Simulation summary

r2SCAN+rVV10 run on Mo₂C₈O₂NCl₂F₂ (Amm2) finished: V/N = 13.0 A^3/atom
r2SCAN+rVV10 run on MgGa₂SiP₄ (I4̄2m) finished: shear modulus of elasticity = 47 GPa, Young's modulus = 118 GPa
r2SCAN run on LiGe (P2/m) finished: E_form = -0.25 eV/atom
r2SCAN run on SiO₂ (R32) finished: high-frequency dielectric constant = 2.04, wavenumber of the lowest optical phonon at the Γ point = -33 cm-1, maximum zone-center phonon frequency with LO-TO splitting = 1267 cm-1; vs experiment: SiO2 (phase not stated): electronic permittivity = 2.37
HSE06 with spin-orbit coupling where it matters, averaged at 300 K run on HgZn2SbI3 (Pmm2), carriers: both finished: direction-averaged hole mass from HSE06 = 0.40 m₀
r2SCAN run on TiNbO₃N (P2₁/c) finished: B_0 = 186 GPa
phonons alone in r2SCAN, at 300 K run on Ta₂MoTcNi₂B₄ (Pmm2) finished: electron mean free path λ at 300 K (r2SCAN) = 4.3 nm
r2SCAN+U, with HSE06's ε∞ run on FeNbO4 (P21/c) finished: maximum zone-center phonon frequency with LO-TO splitting = 839 cm-1
Boltzmann equation in PET-MAD, on a structure that the potential relaxed and DFT didn't run on Ba3SrGa4Al2O12Te (Cm), temperature: 300 finished: orientationally averaged κ_ph at T = 300 K from the BTE with MLIP force constants = 1.06 W/(m·K), lattice contribution to the thermal conductivity at 300 K, maximum over all directions (Boltzmann transport, machine-learnt potential) = 1.22 W/(m·K), MLIP-BTE phonon thermal conductivity at 300 K, minimised over all directions = 0.97 W/(m·K), κ_L anisotropy (max/min) at 300 K from the phonon BTE with an ML potential = 1.25, Tr(κ_L)/3 of the isotope-pure crystal at 300 K from the phonon Boltzmann equation with an ML interatomic potential = 1.07 W/(m·K), mean ratio of phonon linewidth to phonon frequency at 300 K from the Boltzmann equation with MLIP force constants = 4.23 %
r2SCAN run on YMg₂Si₂ (102) surface (P4/mmm) finished: surface energy σ = 1.11 J m-2
r2SCAN run on MgCrTe₂ (P3̄m1) finished: magnetic moment = 1.00 Bohr magnetons per atom
r2SCAN+rVV10 run on Pt₂Se₃S (011̄4) surface (P3̄m1) finished: work function Φ = 5.54 eV
r2SCAN run on Pb₂MgWO₆ (Pnma), temperature: 300 finished: highest principal lattice thermal conductivity (LTC) at 300 K from an r2SCAN phonon BTE calculation = 1.48 W/(m·K), isotropic average of the lattice thermal conductivity tensor at 300 K without isotopic disorder (phonon Boltzmann equation, r2SCAN meta-GGA) = 1.18 W/(m·K), four-phonon contribution to the total scattering rate of heat-carrying phonons at 300 K (BTE, r2SCAN) = 14.0 %, phonon MFP at 50% of cumulative κ_L at 300 K from the Boltzmann transport equation with r2SCAN = 6.5 nm, a-axis lattice thermal conductivity at 300 K (r2SCAN, phonon BTE) = 0.89 W/(m·K), lattice thermal conductivity along the b axis at 300 K (BTE, r2SCAN) = 1.48 W/(m·K)
strained cells' levels (r2SCAN, without spin-orbit coupling) run on Tl₃GeTe₃ (R3̄), temperature: 600, bands: hse06, carriers: holes, doping: 19 finished: valence-band deformation potential = 1.7 eV
Boltzmann equation in the hybrid HSE06 run on Zn₂AsN₃ (Imm2), temperature: 300 finished: mean phonon thermal conductivity at 300 K from Boltzmann transport with the HSE06 hybrid functional = 42.25 W/(m·K), LTC in the most thermally resistive direction at 300 K from the phonon Boltzmann equation at the HSE06 level = 37.89 W/(m·K), ratio of maximum to minimum directional lattice thermal conductivity at 300 K from the Boltzmann transport equation with HSE06 = 1.29, HSE06-BTE average phonon linewidth normalized by frequency at 300 K = 0.82 %, off-diagonal fraction κ_OD/κ_L at 300 K from phonon Boltzmann transport at the HSE06 level = 0.40 %
HSE06 run on TmBiO₃ (R3c) (remark: 4f levels left out) finished: calculated min. direct gap = 4.65 eV, calculated band gap with SOC = 4.16 eV
Boltzmann equation in r2SCAN+rVV10 run on InZrS₃ (P3̄m1), temperature: 300 finished: isotropic average of the lattice thermal conductivity tensor at 300 K (Boltzmann transport, r2SCAN meta-GGA) = 7.58 W/(m·K), smallest principal value of the lattice thermal conductivity tensor at 300 K from the Boltzmann transport equation with r²SCAN = 0.87 W/(m·K), κ_L,max/κ_L,min (r2SCAN+vdW, 300 K) = 12.6, mode-averaged phonon linewidth normalized by frequency at 300 K in r2SCAN with van der Waals corrections = 2.9 %, wave-like tunneling fraction of the lattice thermal conductivity at 300 K from the Boltzmann transport equation with r2SCAN = 1.67 %
r2SCAN+rVV10 run on Cu2TiSe3 (Pmmn) finished: magnetic moment = 0.00 Bohr magnetons per atom
r2SCAN+U run on Zn₄NiO₅ (P1) finished: B_0 = 147 GPa
r2SCAN+rVV10 run on Ga₂Te₃ (133̄) surface (Cc) finished: surface energy σ = 0.49 J m-2
r2SCAN+rVV10 run on YTh₂Sn₂S₃ (110) surface (I4/mmm) finished: work function Φ = 3.24 eV
r2SCAN run on Ti₂V₂C₃ (201) surface (Cmmm) finished: work function Φ = 4.18 eV
r2SCAN+rVV10 run on Cu₃Se₄ (0001) surface (P3̄m1) finished: surface energy σ = 0.27 J m-2
r2SCAN run on K4Pr2Se2S5 (P2) finished: E_form = -1.64 eV/atom
r2SCAN run on Na2Ta3S6 (P-62m) finished: electron-phonon resistivity at 300 K = 95.6 micro-ohm cm
HSE06, intrinsic part, bands filled at 300 K run on Tl₂Pd₃PtTe₆ (P3̄m1) finished: σ_SH (HSE06) = 21 ħ/e S/cm, HSE06 spin Hall conductivity with spin polarization parallel to the spin current = 7 ħ/e S/cm
Boltzmann equation in PET-MAD, on a structure that the potential relaxed and DFT didn't run on RbCuO (Pnma), temperature: 300 finished: wave-like tunneling fraction of κ_L at 300 K from the Boltzmann transport equation with a machine learning potential = 10.49 %, 4ph share of the total scattering rate of heat-carrying phonons at 300 K (phonon BTE with an ML potential) = 16.6 %, MFP below which phonons contribute 50% of κ_lat at 300 K (ML potential, BTE) = 3.7 nm, κ_L along a at 300 K (MLIP, BTE) = 0.83 W/(m·K), lattice thermal conductivity along the b axis at 300 K from the Boltzmann transport equation with a machine-learning potential = 2.77 W/(m·K), c-axis κ_lat at 300 K from Boltzmann transport with a machine-learned force field = 0.80 W/(m·K)
anisotropic Eliashberg theory in r2SCAN run on Y₃AlN (Pm3̄m) finished: superconducting transition temperature from anisotropic Eliashberg theory in r2SCAN, including any correction for spin-orbit coupling = 0.0 K
r2SCAN run on Y2O3 (R-3c) finished: V/N = 14.6 A^3/atom; vs experiment: Y2O3 (Ia-3): volume = 14.87 Å³/atom (diffraction)
PBEsol run on Tb3PS2 (Immm), wavelength: 555, thickness: 200 finished: CIELAB red–green component = 16, colour coordinate b* = -12, CIELAB chroma C*_ab = 20, flat-surface solar absorptance = 42 %, visible light transmission (VLT) at 200 nm film thickness = 3 %, hyperbolic window width ΔE = 0.00 eV
r2SCAN run on Pb4TiSn2TeO13 (P21), (001) surface finished: ionization energy = 6.59 eV
r2SCAN run on Be₂GeSiN₄ (P4̄m2), temperature: 300 finished: highest principal lattice thermal conductivity (LTC) at 300 K from an r2SCAN phonon BTE calculation = 180.76 W/(m·K), isotropic average of the lattice thermal conductivity tensor at 300 K without isotopic disorder (phonon Boltzmann equation, r2SCAN meta-GGA) = 171.24 W/(m·K), four-phonon contribution to the total scattering rate of heat-carrying phonons at 300 K (BTE, r2SCAN) = 2.0 %, phonon MFP at 50% of cumulative κ_L at 300 K from the Boltzmann transport equation with r2SCAN = 103.0 nm, a-axis lattice thermal conductivity at 300 K (r2SCAN, phonon BTE) = 180.76 W/(m·K), lattice thermal conductivity along the b axis at 300 K (BTE, r2SCAN) = 180.76 W/(m·K)